{"formula": "TaSnSe2", "sg": "P6_3/mmc, #194", "xc": "HISS", "volume [Å³ per atom]": 23}
{"formula": "FeCo4Ga3", "sg": "R-3m, #166", "case": "-1% (0001) biaxial strain", "xc": "PBEsol", "computed band gap [eV]": 0.0}
{"formula": "Cd3Hg2Se3TeS", "sg": "Cm, #8", "xc": "PET-OMat-S (machine-learned potential)", "volume [Å³ per atom]": 31}
{"formula": "Ga2AlN3", "sg": "C222, #21", "xc": "r2SCAN", "volume [Å³ per atom]": 11}
{"formula": "TaCrW2C3", "sg": "R3m, #160", "case": "same cell size and shape as TaNbW2C3", "xc": "r2SCAN", "computed band gap [eV]": 0.0}
{"formula": "Hf6PbAs2", "sg": "P3, #143", "xc": "revTPSS", "remark": "doubtful: it includes the strain energy of another functional's geometry", "formation energy [eV per atom]": -0.5}
{"formula": "CBr3F3Si", "sg": "C2/m, #12", "xc": "vdW-DF-C09", "computed smallest direct gap [eV]": 4.673}
{"formula": "Au", "sg": "Fm-3m, #225", "case": "(111)-plane biaxial strain: +1.5%, cell clamped out of plane", "xc": "r2SCAN", "density of states within about 0.2 eV of the Fermi level [states/eV per atom]": 0.276, "mean Fermi velocity [10⁵ m/s]": 14.13, "mean in-plane stress, positive in tension [GPa]": 4.068}
{"formula": "Nb2P", "sg": "Pnma, #62", "xc": "PBEsol", "volume [Å³ per atom]": 15, "experiment": "Nb2P (Pmma): volume 15.89 Å³/atom (diffraction)"}
{"formula": "Ga2S2Te", "sg": "R-3m", "case": "-3% biaxial strain in the (0001) plane", "xc": "rev-vdW-DF2", "volume [Å³ per atom]": 21}
{"formula": "SrAg2SiO3Se", "sg": "P1, #1", "xc": "MACE-MPA-0+D3(BJ) (machine-learned potential)", "remark": "without LO-TO splitting", "highest zone-center phonon frequency [cm⁻¹]": 948}
{"formula": "Y3Sc3Ga2N8", "sg": "R3m, #160", "xc": "r2SCAN", "formation energy [eV per atom]": -1.5}
{"formula": "Cu2ZnCdGa2S6", "sg": "P1, #1", "xc": "HSE06", "lattice constant a [Å]": 6.664, "lattice constant b [Å]": 6.664, "lattice constant c [Å]": 6.686, "density [g/cm³]": 4.374, "mean distance to the nearest neighbour [Å]": 2.304, "shortest distance from Cd to its first shell of neighbours [Å]": 2.478}
{"formula": "BaTeF6", "sg": "C2, #5", "xc": "DD-r²SCANH", "computed smallest direct gap [eV]": 8.259}
{"formula": "BaSr2GaO4F", "sg": "I4/mcm", "xc": "HSE06", "computed band gap [eV]": 5.7}
{"formula": "C3S2", "sg": "Cmce", "xc": "rev-vdW-DF2", "formation energy [eV per atom]": 0.6}
{"formula": "CoNi5", "sg": "Amm2, #38", "xc": "HSE03", "density of states within about 0.2 eV of the Fermi level [states/eV per atom]": 0.423, "spin polarisation near the Fermi level [%]": -49.71, "largest spin moment on one atom [μB]": 2.162}
{"formula": "FeCo9Ni2", "sg": "P3m1, #156", "xc": "r2SCAN", "lowest optical phonon at the zone centre (negative if imaginary) [cm⁻¹]": 15.43}
{"formula": "MnFe2Co4Pt2", "sg": "P3m1, #156", "xc": "PBEsol", "lattice constant a [Å]": 2.616, "lattice constant c [Å]": 18.30, "density [g/cm³]": 12.13, "mean distance to the nearest neighbour [Å]": 2.468, "shortest distance from Fe to its first shell of neighbours [Å]": 2.427, "longest distance from Fe to its first shell of neighbours [Å]": 2.656}
{"formula": "BaCaBiBr", "sg": "R-3m", "xc": "TPSSh", "computed smallest direct gap [eV]": 2.505}
{"formula": "InAlTe2", "sg": "R-3m", "xc": "HSE06", "computed band gap [eV]": 0.0}
{"formula": "LiMgFeO3", "sg": "Imm2, #44", "xc": "LDA+U", "net magnetic moment [μB per atom]": 0.0}
{"formula": "Zr2WTi2C5", "sg": "R-3m", "case": "at 16 GPa", "xc": "r2SCAN", "density of states within about 0.4 eV of the Fermi level [states/eV per atom]": 0.220}
{"formula": "NpB12", "sg": "Fm-3m", "xc": "PBEsol", "remark": "doubtful", "mean distance to the nearest neighbour [Å]": 1.775}